| compound | symmetry | system | observed | method | remark | result |
|---|---|---|---|---|---|---|
| ordered AlP0.2As0.8 | I-4 | neutral aluminum vacancy defect (next to 4 As), 30-site supercell, all Δμ = 0 relative to the elemental phases | - | PBE | doubtful: it includes the strain energy of another functional's geometry | formation enthalpy 4.0 eV |
| ordered PbSe0.2Te0.8 | I4/mmm | neutral tellurium vacancy defect (site 1 of 2), 30-atom host supercell | - | PBEsol | - | average outward breathing displacement of the defect's nearest neighbours -0.112 Å; max. displacement of host atoms 0.235 Å |
| B4P3N | - | atomically thin sheet | - | PBE | - | mean nearest-neighbour (NN) spacing 1.650 Å; vertical height h between the lowest and highest atoms 0.000 Å; a 6.098 Å; mean nearest-neighbour (NN) distance of nitrogen for a coordination number of 3 1.525 Å; mean nearest-neighbour (NN) distance of phosphorus for a coordination number of 3 1.847 Å |
| alpha-Si3N4 | P31c | neutral native silicon interstitial, 28-atom host supercell | - | PBE | - | max. displacement of host atoms 0.285 Å |
| FeCoNi | Imm2 | - | Fe0.333Co0.333Ni0.333 (alloy, Fm-3m): saturation moment per atom 1.702 μB (5 K, SQUID magnetometry) | PW91 | - | magnetic moment 1.6 μB per atom |
| 12R-PbI2 | - | atomically thin sheet, 3-layer stack | - | LAK | - | ionization potential 6.4 eV |
| GeSi2O6 | C2 | nitrogen atom occupying an oxygen lattice site (site 2 of 3), with 16.7% nitrogen | - | PBEsol | - | net magnetic moment of the simulation cell (spin only) 1 μB |
| (110)-oriented FeNiB surface | Fmmm | film thickness 3.6 Å | - | LDA | - | magnetic moment 0.7 μB per atom |
| (11-20)-oriented 2H-ZnS surface | - | film thickness 3.8 Å | bulk ZnS (2H, P63mc): band gap 3.91 eV (2 K, gap at Gamma) | LDA | - | calculated E_gap 3.0 eV |
| CdCr2Se4 | I41/amd | lead atom occupying a chromium lattice site, 1 in every 8 substituted | undoped CdCr2Se4 (spinel): band gap 1.3 eV (direct) | PBE0 | doubtful | calculated widest DOS gap near the Fermi level EF 0.757 eV; calculated energy separation between the highest filled and lowest empty states 0.757 eV |
| (110)-oriented Lu2Si2O7 surface | C2/m | film thickness 10.6 Å | - | r2SCAN | - | ionization potential 6.9 eV |
| (100)-oriented Fe2CoNi surface | Pmma | film thickness 7.0 Å | - | PBEsol | - | work function 4.7 eV |